First-principles data

orthorhombic Na2ZnSn2S6 [Fdd2] by DFT (PBE) => volume 27 Å³/atom; vs experiment: volume = 25.28 Å³/atom (293 K, diffraction)
CrAs [Pnma] by HSE06 hybrid DFT => isotropic shear modulus 65.2 GPa, isotropic Young's modulus 161 GPa, isotropic Poisson's ratio 0.235, elastic constant C11 178 GPa, elastic constant C12 71.2 GPa, elastic constant C13 68.2 GPa
AgTaO3 [R3c] by revPBE+D3 => lattice constant a 5.537 Å, lattice constant c 13.826 Å; vs experiment: a = 5.528, c = 13.716 Å (trigonal)
lead chlorapatite (Pb5(PO4)3Cl) by DFT-LDA => static dielectric constant 41; vs experiment: static permittivity = 47.5
CaZn2P2 [P-3m1], on the r2SCAN structure by HISS => calculated band gap 1.8 eV
scheelite-type PbWO4 [I41/a] by DFT (PBE) => volume 16 Å³/atom; vs experiment: volume = 14.99 Å³/atom (290 K, diffraction)
rutile MnF2 [P42/mnm] by optB88-vdW => elastic constant C33 157 GPa, elastic constant C44 25.9 GPa, elastic constant C66 66.7 GPa; vs experiment: C33 = 167.6 GPa (rutile, single crystal, resonance frequency), C44 = 32.01 GPa (single crystal, 200 K, ultrasonic velocity), C66 = 69.7 GPa (295 K, average of earlier room-temperature measurements)
orthorhombic RbCuZrS3 [Cmcm] by HSE06 hybrid DFT => volume 23 Å³/atom
triclinic Cs2In2(Te4O10)(TeO3)2 [P-1] by r2SCAN meta-GGA => formation energy -1.4 eV/atom
rock-salt KBr by revPBE+D3 => formation energy -1.8 eV/atom; vs experiment: formation enthalpy = -394 kJ/mol (298 K)
orthorhombic LiMgVO4 [Cmcm] by DFT (PBE) => lattice constant a 5.691 Å, lattice constant b 8.663 Å, lattice constant c 6.285 Å; vs experiment: a = 5.628, b = 8.612, c = 6.238 Å (293 K, diffraction, on the paper's own axes)
Rh2Si [Pnma] by optB88-vdW => spin moment of Rh 0.00 μB